monoclinic ordered Zr0.5Ti0.5GeSi (C2, monoclinic) by HSE06 => calculated energy band gap 0.00 eV
C2H3CuClN (P21/m) by rVV10 => calculated energy band gap 2.62 eV
triclinic MgO6Sr2W (P-1, triclinic) by PBEsol => calculated energy band gap 3.08 eV; vs expt.: MgO6Sr2W (I4/m): optical gap 3.6 eV (at room temperature, from the onset of optical absorption)
rhombohedral As2Ca4HI (R-3m, rhombohedral) by r2SCAN+SOC => calculated energy band gap 1.80 eV
monoclinic AgAuO4Sr2 (C2/m, monoclinic) by DD-r2SCANH => calculated energy band gap 1.68 eV
rhombohedral ordered In0.4Ga0.6P0.8Sb0.2 (R3m, rhombohedral) by PBE0 => calculated energy band gap 1.01 eV
tetragonal Al3RhRu2 (P4/mmm, tetragonal) by HSE06 => calculated energy band gap 0.00 eV
cubic Au7Ni (Fm-3m, cubic) by PBEsol => calculated energy band gap 0.00 eV